Simulation summary

1. Pb2CaTe3 (Immm, orthorhombic), uniaxial strain ∥ [010]: +1%: DFT-HSE06 theoretical min. direct gap 1.876 eV
2. VNbLi2S4 (P-6m2, hexagonal): r2SCAN0 theoretical min. direct gap 1.609 eV
3. In5GaAlP7 (R3m): DFT-HSE06 theoretical min. direct gap 1.474 eV
4. NiAs-type MgTe: DFT-PBEsol theoretical min. direct gap 1.952 eV [measured: MgTe (F-43m): band gap = 3.5 eV (quoted in the Experimental column of Table 1)]
5. InAg2F5 (Cmcm, orthorhombic), under biaxial strain of +1% in the (010) plane, other dimensions fixed: DFT (LDA) theoretical min. direct gap 1.039 eV
6. TeSe3O (P1, triclinic), +3% biaxial strain parallel to (001): TASK theoretical min. direct gap 1.790 eV
7. C3H12AlN (R3m, rhombohedral), external pressure of 2 GPa: HISS theoretical min. direct gap 7.438 eV
8. C26H34N4 (P-1, triclinic), external pressure of 3 GPa: PBE0 theoretical min. direct gap 2.829 eV
9. BiLa6SbSe6 (Cm, monoclinic): AM05 theoretical min. direct gap 0.905 eV
10. MgCd3S2Se2 (R3m): DFT-HSE06 theoretical min. direct gap 1.946 eV
11. double perovskite Ba2LiO6I: DD-RSH-CAM theoretical min. direct gap 5.732 eV
12. TlF (P63/mmc, hexagonal): M05-2X theoretical min. direct gap 6.269 eV
13. InGa6P7 (I-4m2), +2% biaxial strain in the (110) plane, other dimensions held: DFT-HSE06 theoretical min. direct gap 2.058 eV, E_strained − E_unstrained 9.537 meV atom⁻¹, half-trace of the in-plane stress tensor (compression negative) 3.647 GPa
14. Nb2HfCaO8 (I-4m2, tetragonal): DD-r2SCANH theoretical min. direct gap 5.928 eV, median optical excitation energy 10.67 eV
15. C12H16CdN2O8 (C2/m, monoclinic), external pressure of 3 GPa: DSH theoretical min. direct gap 6.181 eV
16. tetragonal TiCaO3 perovskite: GW (G0W0@HSE06) theoretical min. direct gap 4.397 eV [measured: TiCaO3 (orthorhombic perovskite, Pnma): smallest direct gap = 3.5 eV (Gamma-Gamma, approximate)]
17. ordered Ga0.5Al0.5Sb0.5As0.5 (Pmm2, orthorhombic): v2-sregTM theoretical min. direct gap 0.585 eV
18. rhombohedral S, external pressure of 0.5 GPa: DD-r2SCANH theoretical min. direct gap 3.909 eV
19. ordered Hf1.5Zr0.5Ni2GaSb (C2, monoclinic), uniaxial strain ∥ [001]: -2.4%: DFT-HSE06 theoretical min. direct gap 0.552 eV, E_strained − E_unstrained 7.845 meV atom⁻¹, uniaxial normal stress (compression negative) -5.934 GPa
20. ordered K0.5Li0.5NbSe3 (R3, rhombohedral): DFT-PBEsol theoretical min. direct gap 0.819 eV
21. NiBaO2 (Cmcm, orthorhombic), +0.8% biaxial strain parallel to (100): r2SCAN50 theoretical min. direct gap 6.715 eV
22. HfBa2OS3 (Immm, orthorhombic), +1% biaxial strain parallel to (001): SCAN0 theoretical min. direct gap 3.549 eV
23. chalcopyrite GaCuS2 (I-42d, tetragonal): PBE0 theoretical min. direct gap 2.858 eV [measured: band gap = 2.33 eV]
24. In4AlP2Sb3 (Imm2), on the lattice of In4AlAs2Sb3: DFT-HSE06 theoretical min. direct gap 0.418 eV
25. C20H16Br2 (P-1, triclinic): HSE06+D3 theoretical min. direct gap 4.337 eV, orientationally averaged effective hole mass (harmonic average) 6.305 mₑ
26. C17Fe5PdO16 (P-1, triclinic): HISS theoretical min. direct gap 2.689 eV
27. C14H12N2O4 (P-1): DFT-r2SCAN theoretical min. direct gap 3.180 eV
28. InAl5As3P3 (P3m1), at 6 GPa: r2SCAN50 theoretical min. direct gap 4.703 eV
29. ordered KTa0.5Nb0.5O3 (Cm, monoclinic): DFT-r2SCAN theoretical min. direct gap 2.836 eV
30. C7H4BrNO (P21, monoclinic): evGW0@r2SCAN theoretical min. direct gap 5.479 eV
31. zircon-type VScO4: r2SCANh theoretical min. direct gap 3.943 eV, median optical excitation energy 7.899 eV [measured: optical gap = 3.49 eV (77 K, lowest band of the luminescence excitation spectrum)]
32. ordered Mg0.5Zn0.5Se0.25Te0.75 (P3m1, trigonal): DFT-HSE06 theoretical min. direct gap 2.409 eV